DFT results

When CdIrF6 in R-3 (at the lattice parameters of HgIrF6) is calculated with PBEsol, the elastic tensor component C13 is 21.15 GPa, the elastic tensor component C33 is 56.30 GPa, the elastic tensor component C44 is 24.09 GPa, the largest atomic spin magnetic moment is 0.555 μB, the Poisson's ratio (Hill) is 0.242 and the longitudinal wave velocity of the polycrystalline aggregate is 2.562 km s⁻¹.

When Mn3CoPt4 in C2/m is calculated with PET-OMat-S (machine-learned potential) (remark: not the ground state), the lowest optical-branch frequency at the BZ center (negative for an imaginary mode) is 80.68 1/cm.

We ran HSE06 on SrMoO3 in Imma (+1.5% uniaxial strain along [001]) (remark: doubtful) and found that its computed band gap is 0.00 eV.

When VMnFeGa in F-43m (ε_[111] = +3.6%, uniaxial) is calculated with MS-B86bl (remark: doubtful), the net magnetization is 0.24 μ_B/atom. In the lab, unstrained VMnFeGa (alloy, disordered L2_1-type Heusler, Fe/Mn mixed 50:50, Fm-3m) shows a saturation moment per atom of 0.23 μB (5 K, isothermal magnetization).

When carbon diselenide in Pa-3 is calculated with vdW-DF-C09, the computed band gap is 0.00 eV.

When ScPt2Ga in Cmcm is calculated with mBEEF, the density of states N(E) averaged over approximately EF ± 0.2 eV is 0.443 states/eV per atom.

We ran HSE06 on Ti3GeO in Pm-3m and found that its computed band gap is 0.00 eV.

When B19 VPt (ε_[100] = +3.6%, uniaxial) is calculated with r2SCAN, the mean Fermi speed is 3.123 10⁵ m/s and the σ (uniaxial, tension positive) is 11.77 GPa.

When CrNi6Sn in P4/mmm is calculated with PBEsol+SOC, the computed band gap is 0.00 eV.

We ran GW (G0W0@HSE06) on SbN9 in R-3 and found that its computed band gap is 5.30 eV.

When LaCoIn5 in P4/mmm (+0.75% shear, axes [100] and [001]) is calculated with r2SCAN, the mean nearest-neighbour distance is 2.877 Å, the shortest Co–neighbor distance in the first coordination shell is 2.711 Å and the longest Co bond length in the first coordination shell is 2.734 Å.

We ran LDA on ordered HgSe0.5Te0.5 in I-42m (remark: doubtful: it includes the strain energy of another functional's geometry) and found that its relative energy vs. the P-4m2 ordering with 33% heteroatomic pairs is -1.187 meV/atom.

When BaAuNiF6 in C2 is calculated with PBEsol+U (remark: doubtful: the cells may be in different spin or electronic states, so their differences needn't come from the stated change), the net magnetization is 0.11 μ_B/atom.

We ran r2SCAN+rVV10 on VInO3 in P6_3/mmc (at the lattice parameters of VGaO3) and found that its density of states N(E) averaged over approximately EF ± 0.2 eV is 0.736 states/eV per atom, its degree of spin polarisation around EF is 100 % and its largest atomic spin magnetic moment is 1.933 μB.

When MoPt7 in P-6m2 is calculated with HISS, the elastic tensor component C33 is 387.4 GPa, the elastic tensor component C44 is 38.92 GPa, the Poisson's ratio (Hill) is 0.391, the longitudinal wave velocity of the polycrystalline aggregate is 4.377 km s⁻¹, the speed of sound (shear waves, polycrystal) is 1.853 km s⁻¹ and the elastic Debye temperature θD is 253.0 K.

When Ag2SnSSe2 in Cmc2_1 is calculated with HSE06, the computed band gap is 0.84 eV.

We ran PBEsol on ordered Cu2Zn0.5Cd0.5AlTe4 in Amm2 ((001) in-plane biaxial strain of +1%) and found that its average volume per atom is 27.3 A^3/atom.

When GeBi2Te4 in R-3m is calculated with DSH, the computed band gap is 0.88 eV. In experiments on it, the band gap is 0.18 eV.

When Pd3SeS5 in R3 is calculated with HSE06+D3(BJ), the computed band gap is 0.00 eV.

When Sr2MnWO6 in P21/c (+0.8% biaxial strain in the (100) plane) is calculated with PBEsol0 (remark: not the ground state), the net magnetization is 0.50 μ_B/atom.

We ran PBEsol on magnesium germanium nitride in Cm (remark: without LO-TO splitting) and found that its highest phonon wavenumber at q = 0 (without LO–TO splitting) is 789 1/cm.

We ran r2SCAN on NaLaNiCuAs2 in P-6m2 (+0.8% biaxial strain in the (0001) plane) and found that its strain perpendicular to the (0001) plane is -0.677 %.

When Cu2SnZnO4 in P2/m (at 16 GPa) is calculated with HSE06, the computed direct band gap is 2.187 eV and the median optical transition energy is 7.541 eV.

We ran HSE06 on A15 V3Pt in Pm-3n and found that its Poisson's ratio (Hill) is 0.289, its longitudinal wave velocity of the polycrystalline aggregate is 6.218 km s⁻¹, its speed of sound (shear waves, polycrystal) is 3.389 km s⁻¹ and its elastic Debye temperature θD is 472.6 K.

We ran SevenNet-0 (machine-learned potential) on Sc4RuCo in P4/mmm and found that its ΔEf is -0.40 eV/atom.

We ran r2SCAN on Zr4NbC5 in I4/m and found that its average volume per atom is 12.7 A^3/atom.

We ran PBEsol on ordered Tl2Cd0.5Hg0.5SiTe4 in P-42m and found that its median optical transition energy is 2.945 eV.

We ran HSE06 on ordered Rb0.5K0.5CO in Cmcm and found that its computed direct band gap is 3.424 eV.

When Nb2WMo4 in Fmm2 (at 6 GPa) is calculated with LDA, the density of states N(E) averaged over approximately EF ± 0.2 eV is 0.548 states/eV per atom.

We ran PET-OMat-S (machine-learned potential) on MnFe3 in P2/m (remark: without LO-TO splitting) and found that its highest phonon wavenumber at q = 0 (without LO–TO splitting) is 313 1/cm.

We ran r2SCAN on MgTaCo2 in Fm-3m (on the lattice of MgTaRu2) and found that its net magnetization is 0.25 μ_B/atom.

We ran LDA on LiNbO3-type ZnGeO3 in R3c and found that its E_onset (α = 10 μm⁻¹) is 3.610 eV, its optical reflectance for 589 nm light is 15.35 %, its n at 589 nm is 2.288, its 589 nm extinction coefficient is 0.016, its n at 193 nm is 2.325 and its 193 nm extinction coefficient is 0.678.